Simulation summary

crystal	space group	case	theory	remark	result	experimental value
LuBiO3	C2/c	holes	r2SCAN+SOC	The holes are so heavy that they may hop rather than move in bands, which the calculation assumes	Seebeck coefficient at 900 K (doping 1e+18 per cm³) 858 μV/K; Seebeck coefficient at 900 K (doping 1e+19 per cm³) 660 μV/K; Seebeck coefficient at 900 K (doping 1e+20 per cm³) 461 μV/K; Seebeck coefficient at 900 K (doping 1e+21 per cm³) 262 μV/K	-
Mn2Sb2O7	Fd-3m	at 300 K	r2SCAN+U	-	cubic forces at classical thermal displacements percent of harmonic 13; four phonon percent of heat carrying phonons scattering 24; tunnelling percent of conductivity 29	-
tetragonal Na$_{5}$Gd$_{4}$Si$_{4}$O$_{16}$F	I-4, tetragonal	-	r2SCAN and HSE06	-	highest polar longitudinal frequency 1036 cm-1	-
trigonal calcium zinc phosphide (CaZn$_{2}$P$_{2}$)	P-3m1, trigonal	T/K = 300	r²SCAN	-	lattice thermal conductivity (a) 7.1 W/(m K); lattice thermal conductivity (b) 7.1 W/(m K); lattice thermal conductivity (c) 4.8 W/(m K)	thermal conductivity = 3.3 W/(m K) (295 K, experimental lattice thermal conductivity)
monoclinic lithium strontium rhenium nitride (LiSr$_{2}$ReN$_{4}$)	P2$_{1}$/m, monoclinic	-	r²SCAN	-	highest phonon frequency 982 cm-1; highest longitudinal phonon frequency at gamma 980 cm-1; mean phonon frequency 354 cm-1; Debye temperature of the mean phonon frequency 680 K; widest phonon gap 254 cm-1; zero point energy 65.9 meV/atom	-
LiAsF6·3H2O	P63mc	-	r2SCAN+rVV10	-	switching barrier upper bound 408 meV/atom; ideal switching field upper bound 195 MV/cm; non-polar reference's energy above the crystal 408 meV/atom	-
orthorhombic cesium holmium zinc telluride (CsHoZnTe$_{3}$)	Cmcm, orthorhombic	-	r2SCAN+rVV10 and r2SCAN	-	hole Frohlich coupling 1.59; hole polaron binding 27 meV; hole polaron mass 0.58 m_e; mean longitudinal polar phonon 17 meV	-
orthorhombic SrSi$_{6}$N$_{8}$	Imm2, orthorhombic	T/K = 300	r²SCAN	-	cubic forces at classical thermal displacements percent of harmonic 12; four phonon percent of heat carrying phonons scattering 10; tunnelling percent of conductivity 3	-